DFT results

Compound, Space group, Case, Theory, Remark, Result, lab value
MgY2O4, "Cmce, orthorhombic", -, SevenNet-0 (machine-learned potential), -, ΔHf -3.19 eV atom⁻¹, -
LaLuO3, Pnma, +2% uniaxial strain along [100], r2SCAN meta-GGA, without LO-TO splitting, highest phonon wavenumber at q = 0 (without LO–TO splitting) 622 cm-1, -
LaPtAsO6, "P312, trigonal", -, HSE06 hybrid DFT, doubtful, harmonic average of the effective mass of holes over crystal directions 2.841 mₑ, -
Cu2HgSiS2Se2, "Fmm2, orthorhombic", -, HSE06 hybrid DFT, -, average electron effective mass 0.17 mₑ, -
ZrPtCuAl, "F-43m, cubic", -, SOGGA11, -, ΔHf -0.80 eV atom⁻¹, -
Mg2SeTe, P4/mmm, -, PET-OMat-S (machine-learned potential), -, bulk elastic modulus 55 GPa, -
strontium superoxide, "C2/c, monoclinic", -, HSE06 hybrid DFT, doubtful, calculated band gap 0.56 eV, -
In2TaAsO8, Cmmm, -, HSE06 hybrid DFT, -, lowest ω_opt(Γ) (< 0 if imaginary) -65.70 cm-1, -
YLuH4S4Cl2, "Pm, monoclinic", -, AM05, -, average electron effective mass 0.71 mₑ, -
VTa4HfC6, "P-3m1, trigonal", -, DFT (PBEsol), -, density of states N(E) averaged over approximately EF ± 0.4 eV 0.346 states/eV per atom; arithmetic mean of the Voigt and Reuss shear moduli 223.2 GPa; Young's modulus (Voigt–Reuss–Hill average) 543.4 GPa; single-crystal elastic constant C11 604.9 GPa; single-crystal elastic constant C12 163.8 GPa; single-crystal elastic constant C13 196.1 GPa, -
Ag4Ti2S2Te3Se, "P1, triclinic", -, HSE06 hybrid DFT, -, ΔHf -0.57 eV atom⁻¹, -
Zr4N, Pm-3m, -, DFT-LDA, -, density of states N(E) averaged over approximately EF ± 0.2 eV 0.870 states/eV per atom, -
V5Ru, Cmmm, -0.75% biaxial strain in the (100) plane, SG4, -, density of states N(E) averaged over approximately EF ± 0.2 eV 0.947 states/eV per atom; elastic strain energy 1.417 meV per atom; average of the two in-plane principal stresses (tension taken as positive) -2.310 GPa, -
TaNbW2C2, P3m1, -, r2SCAN meta-GGA, -, atomic volume 13.1 Å^3/atom, -
silver antimony disulfide, "Pnma, orthorhombic", -, DSH, -, calculated min. direct gap 2.175 eV, "AgSbS2 (miargyrite, monoclinic, Cc): band gap 1.72 eV (powder, diffuse reflectance spectroscopy)"
Cd2HgSeTeS, "C2, monoclinic", -, Stillinger-Weber (force field), -, bulk elastic modulus 52 GPa, -